Calculated properties

Experimentally, unstrained SiO2 (P42/mnm) has an optical gap of 8.75 eV (single crystal, 290 K, optical absorption threshold). We ran PW91 on high quartz (SiO2) (ε_biax = +1.2% in the (0001) plane) and found that its calculated minimum vertical band gap is 5.817 eV.